According to PET-MAD-S 1.6 (machine-learned potential), AgF₂ (P2₁/c, No. 14) (remark: doubtful: it includes the strain energy of another functional's geometry) has a formation energy per atom of -1.30 eV atom⁻¹. In the lab, AgF2 (Pbca) shows a formation enthalpy of -347.3 kJ/mol (298 K).
According to GFN1-xTB (tight binding), 1T-PtSe₂ (P-3m1, No. 164) (at a (0001) biaxial strain of +1.6%) has a mean density of states in a window of roughly ±0.4 eV centred on EF of 0.432 states/eV per atom.
At the DFT-PBEsol level, a (001)-oriented surface of pyrite-type RuTe₂ (slab thickness = 12.8 Å) shows a conduction band minimum below the vacuum level of 4.63 eV.
At the PET-OMat-S (machine-learned potential) level, δ′-Al₃Li (Pm-3m, No. 221) shows a mean atomic volume of 16.3 Å³ per atom.
At the HSE06@PBE level, a (001)-oriented surface of γ-AlLiO₂ (slab thickness = 7.8 Å) shows a calculated energy gap of 5.46 eV.
At the HSE06@PBE level, a (100)-oriented surface of rutile MgF₂ (slab thickness = 9.3 Å) shows a calculated minimum vertical band gap of 8.857 eV. Measurements on bulk MgF2 (P42/mnm) find a band gap of 12.4 eV (reflectance).
At the DFT-PBEsol level, Al₂PtTa (Pmc2₁, No. 26) shows a mean density of states in a window of roughly ±0.2 eV centred on EF of 0.502 states/eV per atom.
According to PET-MAD-S 1.6+D3(BJ) (machine-learned potential), ordered Ba₀.₇₅Sr₀.₂₅F₂ (Pm-3m, No. 221) has a K0 of 65 GPa.
According to DFT-PBE, a (11-20)-oriented surface of BiNaS₂ (R-3m, No. 166) (slab thickness = 4.0 Å) (remark: doubtful: it includes the strain energy of another functional's geometry) has a surface energy of 0.25 J/m^2.
According to PET-OMat-S (machine-learned potential), NiCoGe₂Si₂ (R-3m, No. 166) (remark: without LO-TO splitting) has a highest optical phonon frequency at Γ of 308 cm-1.
According to LAK, the point defect N_O (6-fold site) in CuBaO₂ (Cmcm, No. 63) (25% N-doped) has a mean density of states in a window of roughly ±0.4 eV centred on EF of 0.451 states/eV per atom.
At the MACE-MPA-0 (machine-learned potential) level, the neutral point defect v_Li in HgLi (R-3m, No. 166) (Li-rich environment, 32 atoms per supercell) (remark: doubtful: it relaxed to a cell whose proportions differ from the given one's by over 8%) shows an energy of formation of 0.81 eV.
According to SCAN, a neutral La vacancy in LaB6 (Pm-3m) (28-atom cell) (remark: doubtful) has a mean density of states in a window of roughly ±0.4 eV centred on EF of 0.054 states/eV per atom.
At the PBE+D3 level, the (11-20) surface of Ga2Al3P3As2 (R3m) (7.9 Å film) shows a conduction band minimum below the vacuum level of 4.25 eV.
At the PET-MAD-S 1.6 (machine-learned potential) level, NbTaCN (Pm, No. 6) shows a K0 of 259 GPa.
At the DFT-r2SCAN level, ordered Sn₀.₅Si₀.₅O₂ (Pmmm, No. 47) shows a polycrystalline shear modulus in the Voigt-Reuss-Hill approximation of 125.1 GPa, an E_Hill of 321.1 GPa, an isotropic Poisson ratio (VRH) of 0.283, an aggregate compressional wave velocity VP of 8.448 km/s, a shear sound speed (polycrystalline) of 4.644 km/s and a Debye temperature from elastic constants of 714.0 K.